Computed values

Within DFT-LDA, Te (space group P3121) (at 1 gigapascals) is found to have an atomic volume of 30.4 Å3/atom. When Te (P3121) at ambient pressure is measured, the volume is 33.94 Å³/atom (diffraction). YRu2AsSi (space group I4mm) was studied in MS2, where its atomic volume equals 16.7 Å3/atom. Within PET-OMat-S (machine-learned potential), Ba2ZnCuAl6 (space group R-3m) (remark: without LO-TO splitting) is found to have a maximum zone-center phonon frequency (no LO-TO splitting) of 401 cm-1. Within r2SCAN meta-GGA, Cd9InSb2 (space group P-3m1) (remark: without LO-TO splitting) is found to have a maximum zone-center phonon frequency (no LO-TO splitting) of 148 cm-1.